r²SCAN+rVV10 gives HfMg$_{2}$ in #227 a calculated VBM–CBM gap of 0.00 eV.

AM05 gives CoVSe$_{4}$ in #65 (at p = 2.5 GPa) a calculated VBM–CBM gap of 0.00 eV.

DFT (LDA) predicts that Na$_{2}$CaSnO$_{4}$ in #12 has a calculated VBM–CBM gap of 2.02 eV.

HSE06@PBE gives Pb$_{2}$ZrHfO$_{6}$ in #160 a calculated VBM–CBM gap of 4.09 eV.

HSE06@PBE gives a sheet of PbI$_{2}$ (lead(II) iodide) a calculated VBM–CBM gap of 3.20 eV.

DFT (LDA) predicts that Li$_{2}$TaNbO$_{6}$ in #146 (R3 ordering, 50% unlike pairs) has a calculated VBM–CBM gap of 2.67 eV.

BLYP gives Pd$_{6}$Ge$_{2}$Si in #174 (ε$_{biax}$ = +1.5% in the (0001) plane, all other strains zero) a calculated VBM–CBM gap of 0.00 eV.

PBE+D3(BJ) gives a sheet of MgI$_{2}$ (magnesium iodide) a calculated VBM–CBM gap of 3.65 eV.

GW (G0W0@PBE) predicts that SnSiC$_{2}$ in #187 has a calculated VBM–CBM gap of 0.83 eV.

PBE+D3(BJ) gives ZnPbPAs in #156 (fixed ZnSnPAs cell) a calculated VBM–CBM gap of 0.00 eV.

PBE0@PBE predicts that GeSiC$_{2}$ in #160 (-1% equibiaxial strain in (11$\bar{2}$0)) has a calculated VBM–CBM gap of 2.80 eV.

DFT-PBE predicts that TiZrO$_{4}$ in #4 has a calculated VBM–CBM gap of 2.64 eV. Measurements on TiZrO4 (alloy, Pbcn) find a band gap of 3.65 eV (diffuse reflectance at room temperature).